crystal & space group & functional & calculated band gap [eV] & expt. \\
\hline
tetragonal Ca₂Sn₃Te₅ & I4/mmm, tetragonal & DFT-HSE06 & 0.72 & - \\
orthorhombic BaNbO₂N & Pma2, orthorhombic & DFT-HSE06 & 1.13 & BaNbO2N (alloy, Pm-3m): band gap 1.7 eV \\
tetragonal BaSrCa₂Sn₂ & P4mm, tetragonal & r2SCAN+rVV10 & 0.35 & - \\
trigonal TaPb₄Se₂ & P3̄m1, trigonal & r2SCAN+rVV10 & 0.00 & - \\
tetragonal ordered HgTe₀.₅S₀.₅ & I4̄2d, tetragonal & DFT-HSE06 & 0.00 & - \\
triclinic NaVMoO₆ & P1, triclinic & DFT-HSE06 & 3.32 & - \\
monoclinic RbNaSiO₃ & Pc, monoclinic & DFT-HSE06 & 5.69 & - \\
cubic Rb₂NaBiCl₆ & Fm3̄m, cubic & DFT-HSE06 & 4.71 & - \\
hexagonal Be₇P₂Se₄ & P6₃/mmc, hexagonal & DFT-HSE06 & 2.15 & - \\
orthorhombic BaZrO₂F₂ & Cmc2₁, orthorhombic & GW (G0W0 from r2SCAN) & 6.60 & - \\
cubic Rb₂SiF₆ & Fm3̄m, cubic & DFT-HSE06 & 9.80 & - \\
KYSiS4 & P21 & DFT-HSE06 & 3.87 & - \\